Calculated properties

When TaTe4 (P4cc) is measured, the volume is 28.89 Å³/atom (diffraction). With PET-OMat-S (machine-learned potential), we obtain for TaTe4 (space group P4/mcc) an average volume per atom of 30 A^3/atom.
With LDA, we obtain for a 2D sheet of hexagonal GaTe (space group P63/mmc, No. 194) (1L) (remark: doubtful: it includes the strain energy of another functional's geometry) an enthalpy of formation of -0.3 eV per atom.
Calculations on a neutral silicon-on-germanium antisite defect (site 2 of 5) in Ge5Si (space group P3m1, No. 156) (germanium-rich, 24 atoms/cell) with GGA-PBEsol yield an E_f of -0.1 eV.
With LDA, we obtain for a neutral titanium-on-molybdenum antisite defect (site 1 of 2) in WTiMo2Te8 (space group Pmm2, No. 25) (supercell of 24 atoms) an electronic density of states near the Fermi level (within about 0.4 eV) of 0.654 states/eV per atom.